First-principles data

Compound	Space group	System	Theory	Remark	Result	lab value
GeC	-	2D slab, -0.8% uniaxial strain along the shortest lattice vector	PBE+D3	-	electron affinity (EA) 2.41 eV	-
orthorhombic Na₄CrAuO₅	Cmcm, #63	-	DFT-r2SCAN	-	highest spin moment of any atom 2.790 μB	-
trigonal NbTi₂W₃N₆	P3m1, #156	at a pressure of 2.5 GPa	DFT-PBEsol	-	volume 9.8 Å³/atom	-
15R-ZnS	-	-	DFT-r2SCAN	-	volume 19.6 Å³/atom	volume = 19.85 Å³/atom (15-layer polytype, diffraction)
Co3Ni4Ag	P2/m	-	WC	-	net magnetic moment μ 0.96 Bohr magnetons per atom	-
orthorhombic FePtPdNi	Pmm2, #25	-	MACE-MPA-0 (machine-learned potential)	-	incompressibility 200 GPa	-
NbN	Fm-3m	-	DFT-PBEsol	-	volume 10.5 Å³/atom	volume = 10.50 Å³/atom (diffraction)
rhombohedral GaAl₆N₇	R3m, #160	at a pressure of 5 GPa	DFT-PBEsol	-	theoretical electronic band gap 2.73 eV	-
orthorhombic ordered Zr₀.₂₅Ti₀.₇₅O₂	C222, #21	ε_[001] = +1.5%, uniaxial	DFT-PBEsol	-	maximum first-shell Zr–neighbour separation r_max 2.107 Å; average Poisson strain -0.637 %	-
Sr2MnO3Cl	P4/nmm	spins ferromagnetic	rSCAN	-	net magnetic moment μ 0.57 Bohr magnetons per atom	-
Ca	Im-3m	-	DFT-PBEsol	-	volume 40.5 Å³/atom	Ca (Fm-3m): volume = 43.93 Å³/atom (298 K, diffraction)
orthorhombic ordered WS₁.₅Te₀.₅	Pmc2₁, #26	-3.6% uniaxial deformation along [100], cell otherwise fixed	PBE+D3(BJ)	-	ε(0) 13.8	-
hexagonal AlB₂N₃	P6₃/mmc, #194	-	DFT-PBEsol	doubtful	mh* (harmonic average over directions) 2.254 mₑ	-
tetragonal ordered W₀.₅Mo₀.₅O₃	P4mm, #99	-	vdW-DF2	doubtful: the gap is so narrow that the bands may be crossed or inverted	theoretical electronic band gap 0.06 eV	-
W2MoO9	P-3m1	-	CHGNet 0.3.0 (machine-learned potential)	-	lowest Γ-point phonon frequency excluding acoustic modes (imaginary reported as negative) -202.3 cm^-1	-
HfZrGa	Ima2	-	PET-OMAD-S (machine-learned potential)	-	formation energy per atom -0.47 eV atom⁻¹	-
triclinic Li₃GaAs₂Mo₂O₁₄	P-1, #2	-	DFT-PBE	-	conduction-band effective mass 2.51 mₑ	-
Ga3Al3AsP5	P1	-	PBE+D3(BJ)	-	mh* (harmonic average over directions) 0.256 mₑ	-
trigonal SiC₂	P-3m1, #164	-0.5% (0001) biaxial strain	DFT-PBEsol	-	cell parameter a 2.900 Å; cell length c 7.434 Å; calculated density 3.197 g cm⁻³; mean NN distance 1.628 Å; shortest center-to-vertex distance in the Si coordination polyhedron 1.826 Å; maximum first-shell Si–neighbour separation r_max 1.826 Å	-
orthorhombic PtSi₂C₂Sn	Imm2, #44	ε_[100] = -1%, uniaxial	PET-OMat-S (machine-learned potential)	-	strain energy 1.304 meV atom⁻¹; tension-positive uniaxial stress -2.949 GPa	-
orthorhombic HfNb₃Si₄	Pmmn, #59	-	PET-OMAD-S (machine-learned potential)	-	lowest Γ-point phonon frequency excluding acoustic modes (imaginary reported as negative) -59.64 cm^-1	-
monoclinic In₂Al₂As₃Bi	Pm, #6	-	DFT-PBEsol	without LO-TO splitting	ω_max(Γ) 348 cm^-1	-
cubic CsPbBr₃	-	ε_[110] = -3%, uniaxial	DFT-PBEsol	-	mh* (harmonic average over directions) 0.131 mₑ; strain energy 1.693 meV atom⁻¹; tension-positive uniaxial stress -0.436 GPa	unstrained CsPbBr3 (Pnma): hole mass = 0.26 m_e (angle-resolved photoelectron spectroscopy)
orthorhombic K₂Se₃	Cmc2₁, #36	-3% (010) biaxial strain	PBE+D3(BJ)	without LO-TO splitting	ω_max(Γ) 234 cm^-1	-
orthorhombic ordered SnS₀.₂₅Se₀.₅Te₀.₂₅	Pmm2, #25	-2% (001) biaxial strain	PET-MAD-S 1.6 (machine-learned potential)	-	strain energy 6.583 meV atom⁻¹; mean in-plane stress (negative in compression) -1.522 GPa	-
rhombohedral Y₂Pd₂SiTe	R3m, #160	-	PET-OMat-S (machine-learned potential)	-	C44 33.56 GPa; ν (Hill average) 0.309; polycrystalline longitudinal sound velocity 4.359 km/s; S-wave velocity of the polycrystalline material 2.289 km/s; elastic Debye temperature θD 268.5 K	-
tetragonal Pt₆GaPb	P4/mmm, #123	-	DFT (LDA)	doubtful: it includes the strain energy of another functional's geometry	formation energy per atom -0.24 eV atom⁻¹	-
cubic ScCo₃C	Pm-3m, #221	-	DFT-PBEsol	-	G_Hill 108.8 GPa; Hill-averaged Young's modulus 282.8 GPa; C11 433.8 GPa; C12 136.0 GPa; C44 88.00 GPa; ν (Hill average) 0.300	-
ZrSn₃S₄Se₄	-	2D slab	HSE06@PBE	doubtful	electron affinity (EA) 5.54 eV	-
NbAg	Cmmm	-	DFT-PBEsol	-	incompressibility 157 GPa	-
rhombohedral ScIn₃O₆	R3, #146	-	DFT-PBEsol	-	theoretical lowest direct band-gap energy E_dir 2.374 eV	-
monoclinic PdPt₂Co₃O₆	C2/m, #12	-2.4% (001) biaxial strain	DFT-PBEsol	-	maximum first-shell Pt–neighbour separation r_max 1.989 Å; strain along the (001) plane normal 1.347 %	-